Calculated properties

According to HSE, a TaVMo(100) slab in P4/nmm (6.2 Å film) (remark: doubtful: it includes the strain energy of another functional's geometry) has a surface energy σ of 3.0 J m⁻².
At the HSE level, a tin-for-arsenic substitution in Ti4AuAsN2 in P-6m2 (1 in 4) shows a substitution energy of 1.9 eV.
According to HSE, a tantalum-for-calcium substitution (site 2 of 2) in CaPd3Si2 in Imm2 (1 in 6) has an electronic DOS in a window of about ±0.4 eV centered on the Fermi energy of 0.342 states/eV per atom.
At the PBEsol+SOC level, ZrMn2P2 in I4/mmm shows a calculated energy band gap of 0.0 eV.
According to r²SCAN, SnPb3Se2Te2 in Fmm2 has a volume per atom of 33 Å³/atom.
At the HSE level, a TiIrGe(001) slab in Pnma (11.0 Å film) shows a calculated energy band gap of 0.0 eV. Experiment gives bulk TiIrGe (Pnma) a band gap of 0 eV (a metal, no gap).
According to r²SCAN, a magnesium-for-calcium substitution in beta-calcium tetraborate (1 in 4) has a substitution energy of 2.4 eV.
At the GGA-PBEsol level, an YRh2Zn2(100) slab in P4/mbm (7.2 Å film) shows an electron work function of 4.4 eV.
According to r²SCAN, La4AlSn3 in Pmm2 has an electronic DOS in a window of about ±0.4 eV centered on the Fermi energy of 0.791 states/eV per atom.
At the r²SCAN level, indium phosphide in P42/mnm shows an a-axis lattice constant of 7.201 Å, a unit-cell edge length c of 4.184 Å, a mass density of 4.463 g/cm3, an average nearest-neighbour interatomic distance of 2.536 Å and an average bond length from P to its 4 closest atoms of 2.562 Å. In experiments on InP (F-43m), the density is 4.81 g/cm³.
At the GGA-PBEsol level, a PdTeSe(010) slab in P21/m (9.8 Å film) shows an electron work function of 4.8 eV.
According to r²SCAN, a neutral sulfur vacancy defect in BaFeS2O8 in P-3 (36-atom cell, from the pure elements) (remark: doubtful) has a defect formation energy of 8.1 eV.
According to GGA-PBEsol, HfZr2Ga2 in P4/mbm has a B0 of 125 GPa.
At the GGA-PBEsol level, CeTeF in P4/nmm shows an electronic DOS in a window of about ±0.4 eV centered on the Fermi energy of 2.387 states/eV per atom, a spin polarization near the Fermi level of 88.01 % and a largest local spin magnetic moment μ_spin of 0.949 Bohr magnetons.
According to PBE0, CuZn2WO6 in P1 has a calculated max. energy gap near EF of 3.902 eV, a calculated energy separation between the highest filled and lowest empty states of 3.902 eV and a largest local spin magnetic moment μ_spin of 0.758 Bohr magnetons.
At the GGA-PBEsol level, BaTiV2O8 in P-3m1 shows an elastic stiffness constant C33 of 101.5 GPa, an elastic stiffness constant C44 of 29.81 GPa, a polycrystalline Poisson's ratio ν (Hill average) of 0.307, an isotropic aggregate VP of 5.679 km/s, a polycrystalline shear wave velocity of 2.997 km/s and an elastic Debye temperature θD of 401.5 K.
According to HSE, an Y2TeSe(110) slab in P4mm (5.8 Å film) has an electron work function of 3.2 eV.
According to GGA-PBEsol, a neutral Se vacancy in a sheet of Bi2S2Se (35-atom cell) has a calculated energy separation between the highest filled and lowest empty states of 0.677 eV.
At the r2SCAN+rVV10 level, neutral gold on the cesium site in Cs2AuMnBr6 in I4/mmm (30-atom cell) shows a net μ_spin per cell of 12 Bohr magnetons and a largest local spin magnetic moment μ_spin of 4.010 Bohr magnetons.
According to GGA-PBEsol, V4Co4Si3Ge in P-43m has a mass density of 6.350 g/cm3, an average nearest-neighbour interatomic distance of 2.322 Å, an a-axis lattice constant of 5.383 Å, an average bond length from Si to its 4 closest atoms of 2.322 Å and an average bond length from Ge to its 4 closest atoms of 2.357 Å.
According to r2SCAN+rVV10, L21 TaCo2Al has an electronic DOS in a window of about ±0.4 eV centered on the Fermi energy of 0.218 states/eV per atom, a spin polarization near the Fermi level of 97.47 % and a largest local spin magnetic moment μ_spin of 1.163 Bohr magnetons. Measurements on it find an ordered moment of 0.75 μB (for Co).
At the HSE level, Y3RhAlIn2Ge2 in Ama2 (remark: doubtful: it includes the strain energy of another functional's geometry) shows an excess enthalpy over a mechanical mixture of P-62m Y3RhAl3Ge2 and P-62m Y3RhIn3Ge2 of 3.863 meV atom⁻¹.
At the r²SCAN level, the (100) surface of Y2Pt2In in P4/mbm (3.8 Å film) (remark: doubtful) shows an electronic DOS in a window of about ±0.2 eV centered on the Fermi energy of 0.905 states/eV per atom.
At the GGA-PBEsol level, a europium hydride bromide(100) slab in P4/nmm (8.1 Å film) shows a calculated energy band gap of 0.5 eV.